At the HSEsol level, K2LiAs in R3m (on the lattice of K2LiP) shows a calculated smallest direct gap of 0.753 eV.
At the HSE06 hybrid DFT level, ordered Cs2CaTe1.5S0.5 in Cm, #8 (+4.5% shear strain between [001] and [010]) shows a calculated band gap of 3.0 eV.
At the HSE06 hybrid DFT level, Sr3Cr2O6 in I4/mmm, #139 shows a formation energy of -2.6 eV per atom.
At the WC level, Ag2PbSe2O8 in R-3m, #166 shows a calculated smallest direct gap of 1.944 eV.
According to GGA-PBEsol, LaYSbO2 in I4mm, #107 has a formation energy of -2.7 eV per atom.
At the vdW-DF2 level, Nb3S2 in I4/mmm, #139 shows a density of states within about 0.4 eV of the Fermi level of 0.599 states/eV per atom.
At the B3PW91 level, potassium hexabromotellurate in I4/m, #87 (on the lattice of Rb2TeBr6) shows a calculated band gap of 3.4 eV. In experiments on unstrained K2TeBr6 (P21/c), the optical gap is 2.17 eV (optical).
According to optPBE-vdW, Pd9CdIn2 in P-3m1, #164 has a volume of 17 Å³ per atom.